Calculated properties

The (010) face of titanium tungsten boride (TiWB<sub>2</sub>) (Pmc2<sub>1</sub>, orthorhombic) (13.4 Å thin film) was studied in rev-vdW-DF2 (remark: doubtful: it includes the strain energy of another functional's geometry), where its E<sub>surf</sub> equals 4.3 J/m^2. a (100)-oriented intermetallic MgRu<sub>2</sub>Sn<sub>2</sub> surface (P4/mbm, tetragonal) (3.7 Å thin film) was studied in DFT-r2SCAN (remark: doubtful), where its DOS within ~0.2 eV of E<sub>F</sub> equals 0.678 states/eV per atom. Ga substituting for Zn (site 4 of 4) in MgZn2O3 (P3m1) (1 in 16) was studied in DFT-r2SCAN, where its calculated width of the largest electronic gap close to E<sub>F</sub> equals 1.346 eV and its calculated E<sub>gap</sub> (HOMO-LUMO) equals 0.000 eV. Experimentally, MgZn2O3 (alloy, P63mc) has a band gap of 3.99 eV (film, optical transmission). Within DFT-r2SCAN, a (110)-oriented intermetallic CaLa<sub>4</sub>Zn<sub>5</sub> surface (P4/mmm, tetragonal) (5.2 Å thin film) is found to have a WF of 2.8 eV. A (100) film of Sc2Pt2Ga (about 8 Å thick (on the ordered crystal's own axes), with In for the outermost Ga) was studied in DFT-r2SCAN, where its calculated energy gap equals 0.0 eV. The (11-20) surface of B4P3As (P3m1) (6.5 Å film) was studied in DFT-PBEsol, where its electron affinity (EA) equals 4.4 eV. A vanadium dopant on a cadmium site in CdCu<sub>2</sub>S<sub>4</sub>Si (Pmn2<sub>1</sub>, orthorhombic) (substituted fraction x = 1/4) was studied in DFT-r2SCAN, where its substitutional energy equals 0.0 eV. Cd8O2Se5S (P1) was studied in DFT-PBEsol, where its formation energy equals -0.7 eV atom⁻¹. Within DFT (LDA), mercury zinc sulfide (HgZn<sub>2</sub>S<sub>3</sub>) (P3m1, trigonal) is found to have a hole effective mass (harmonic mean over directions) of 0.296 m0, a Hill shear modulus of 23.41 GPa, a modulus of elasticity (Hill average) of 63.85 GPa, a second-order elastic constant C<sub>11</sub> of 108.8 GPa and a second-order elastic constant C<sub>12</sub> of 58.07 GPa. Neutral interstitial fluorine in scandium indium chromium fluoride (ScInCrF<sub>6</sub>) (C2, monoclinic) (27-atom supercell) was studied in DFT-r2SCAN, where its total spin moment per cell equals 11 μB and its largest atomic spin magnetic moment equals 3.277 μB. a (010)-oriented ordered Hg<sub>0.5</sub>Zn<sub>0.5</sub>Te surface (Pna2<sub>1</sub>, orthorhombic) (8.9 Å thin film) was studied in DFT-PBEsol, where its ionization potential (IP) equals 5.2 eV. The (010) surface of MgZn2S2Se (Imm2) (11.8 Å film) was studied in r²SCAN+D3(BJ)-ATM, where its ionization potential (IP) equals 6.2 eV.